Simulation summary

1T-titanium ditelluride in P-3m1 was studied in isotropic Eliashberg theory in PBEsol, where its superconducting temperature by isotropic Eliashberg theory equals 0.1 K.

Measurements on TiN (Fm-3m) find a superconducting temperature of 4.86 K. TiN in P63/mmc was studied in isotropic Eliashberg theory in PBEsol, where its superconducting temperature by isotropic Eliashberg theory equals 4.1 K.

Within isotropic Eliashberg theory in PBEsol, rhombohedral La4Th in R-3m is found to have a superconducting temperature by isotropic Eliashberg theory of 11.0 K.

Within isotropic Eliashberg theory in PBEsol, trigonal TlIn2Bi2 in P-3m1 is found to have a superconducting temperature by isotropic Eliashberg theory of 1.3 K.

When SrSnP (P4/nmm) is measured, the superconducting temperature is 2.3 K (by heat capacity, on a single crystal). Within isotropic Eliashberg theory in PBEsol, tetragonal SrSnP in P4/nmm is found to have a superconducting temperature by isotropic Eliashberg theory of 0.5 K.

hexagonal thorium monotelluride in P-6m2 was studied in isotropic Eliashberg theory in PBEsol, where its superconducting temperature by isotropic Eliashberg theory equals 0.0 K.

vulcanite CuTe in Pmmn was studied in isotropic Eliashberg theory in PBEsol, where its superconducting temperature by isotropic Eliashberg theory equals 0.6 K.

Within isotropic Eliashberg theory in PBEsol, cubic TaV2Os in Fm-3m is found to have a superconducting temperature by isotropic Eliashberg theory of 0.0 K.